DFT results

According to r²SCAN, Hf₁₅SnGe₁₆ [#8] has a theoretical band-gap energy of 0.00 eV.
At the HSE06 level, ErGaO3 [P63cm] (remark: 4f levels left out) shows a theoretical band-gap energy of 4.70 eV.
At the r²SCAN level, Ba₃Y₄O₉ [#155] shows a theoretical band-gap energy of 3.88 eV. Experimentally, Ba3Y4O9 (R3) has a band gap of 5.59 eV (powder, diffuse reflectance).
At the HSE06 level, Rb₂Ce₂Ti₃O₁₀ [#64] shows a theoretical band-gap energy of 1.97 eV.